First-principles data

Crystal	Space group	Method	Cell volume per atom [A^3/atom]	measured
Mg3Mo2O8(SeO3)	P-1	r2SCAN	12.1	-
SiBr₃ (hexabromodisilane)	C2/m	r²SCAN+rVV10	33.0	volume 33.76 Å³/atom (173 K, diffraction)
BaIr2Al3	Cmcm	r2SCAN	19.7	-
Fr3YF7	Cm	r2SCAN	23.9	-